Calculated properties

formula	symmetry	case	functional	calculated smallest direct gap [eV]	expt.
Ba3ZrTi2O9	P4mm	-	optB88-vdW	2.057	-
cadmium selenide CdSe	No. 216	using the CdS cell parameters	mBJ	2.147	unstrained CdSe (sphalerite, F-43m): band gap = 1.7 eV (300 K, direct)
tetragonal BaO2	No. 139	under biaxial strain of -1.6% in the (100) plane	PBEsol	2.015	-
ordered Mg0.5Zn0.5O	No. 160	(0001) plane strained biaxially by -4.5%, remaining dimensions unchanged	HSE06@PBE	3.600	Mg0.5Zn0.5O (alloy, P63mc): band gap = 4.5 eV (film)
2H-PbI2	-	under biaxial strain of -3% in the (0001) plane	PBE0	3.604	unstrained PbI2 (P-3m1): band gap = 2.55 eV
Sr2InTaO6	Fm-3m	-	HSE06@PBE	5.717	Sr2InTaO6 (P21/c): band gap = 3.84 eV (powder, diffuse reflectance)
cubic perovskite PbSnO3	No. 221	under 4 GPa pressure, Pm-3m starting geometry	MS2	3.042	PbSnO3 (Fd-3m) at ambient pressure: band gap = 2.8 eV (powder, UV-vis diffuse reflectance)
yttrium scandium aluminum nitride Y2ScAlN4	No. 166	under biaxial strain of +1% in the (10-10) plane	PBE	1.325	-
Li4AgI5	I4/mmm	-	r2SCAN	3.340	-
BaSrZrGeO6	No. 216	using the BaSrZrSnO6 cell parameters	PBE0@PBE	5.663	-
GaAlN2O8	No. 5	-	B3LYP	6.520	-
Pb4Zr2Sb2O13	No. 44	at 6 GPa	HSE06@PBE	3.429	-
ordered Si2.5Ge0.5N4	No. 6	under biaxial strain of -1.5% in the (001) plane	r2SCAN	4.889	-
indium gallium aluminum oxide InGaAl2O6	No. 146	-	PBE+D3(BJ)	3.069	-
CdZrO2Br2	No. 99	using the PbZrO2Br2 cell parameters	GLLB-SC	3.693	-
GaAlPAs	No. 160	under biaxial strain of -0.5% in the (11-20) plane	HSE06@PBE	2.118	-